Computed values

| Crystal | Space group | System | Method | Remark | Result | observed |
|---|---|---|---|---|---|---|
| AlN | Pa-3 | - | revPBE+D3(BJ) | doubtful: it includes the strain energy of another functional's geometry | E − EWZ 403.4 meV per atom | - |
| cubic LaAlO3 | Pm-3m, no. 221 | - | LAK | - | V/N 11.1 A^3/atom | volume = 11.11 Å³/atom (diffraction) |
| InBP2 | R3m, no. 160 | - | LAK | - | E_form 0.07 eV atom⁻¹ | - |
| TiSiO4 | P-6m2, no. 187 | +1% axial strain in the [11-20] direction | PET-OMat-S (machine-learned potential) | - | strain energy Es 0.511 meV per atom; uniaxial stress (tension positive) 0.782 GPa | - |
| Zn2Hg2SeTe3 | Pmm2, no. 25 | - | PBE | - | E_form -0.32 eV atom⁻¹ | - |
| Cu2S | F-43m, no. 216 | - | PBEsol | doubtful | N(E) within ~0.2 eV of EF 0.061 states/eV per atom | - |
| InGa2AlO6 | R3, no. 146 | - | PBE | - | bulk modulus B 187 GPa | - |
| β-Mg2Si | - | - | LDA | - | Hill shear modulus 48.17 GPa; Hill-averaged Young's modulus 113.6 GPa; elastic tensor component C11 123.7 GPa; elastic tensor component C12 26.70 GPa; elastic tensor component C44 47.97 GPa; Poisson's ratio (Voigt–Reuss–Hill average) 0.179 | shear modulus = 47.6 GPa (Voigt average from measured stiffnesses), Young's modulus = 117 GPa, C11 = 121 GPa (300 K), C12 = 22 GPa, C44 = 46.4 GPa (300 K), Poisson's ratio = 0.18 |
| TiSnSi2O8 | P-4m2, no. 115 | - | rigid-ion Morse (force field) | - | lowest q = 0 optical phonon frequency ν_opt (minus sign if imaginary) 12.83 cm⁻¹ | - |
| NaI | Cmmm, no. 65 | - | PET-OMAD-S (machine-learned potential) | doubtful: it includes the strain energy of another functional's geometry | energy relative to the rock-salt phase 116.7 meV per atom | - |
| SnPtSe4 | P2/m, no. 10 | - | PBE+D3(BJ) | - | E_form -0.39 eV atom⁻¹ | - |
| ZrSeTe | - | sheet, -1% uniaxial strain in its plane, at right angles to a shortest lattice vector | PBEsol | - | mean NN distance 2.730 Å; distance between the outermost atomic planes 3.402 Å; shortest Te–neighbor distance in the first coordination shell 2.892 Å; maximum distance from Te to its first-shell neighbors 2.899 Å; in-plane strain perpendicular to the loading direction 0.137 % | - |
| Li8GeO6 | P63cm, no. 185 | -0.5% axial strain in the [1-100] direction | PBEsol | - | CBM effective mass 0.61 m₀ | - |
| Fe2Co3PtNi6 | Pm | - | r2SCAN | - | N(E) within ~0.4 eV of EF 0.835 states/eV per atom; spin polarisation of the electronic states near the Fermi level -65.20 %; highest spin magnetic moment among all atomic sites 3.039 Bohr magnetons | - |
| Nb4Ni2B | Fd-3m, no. 227 | - | PBE | - | V/N 14.8 A^3/atom | - |
| ScLuTa2O8 | P2 | - | MACE-MPA-0 (machine-learned potential) | - | bulk modulus B 159 GPa | - |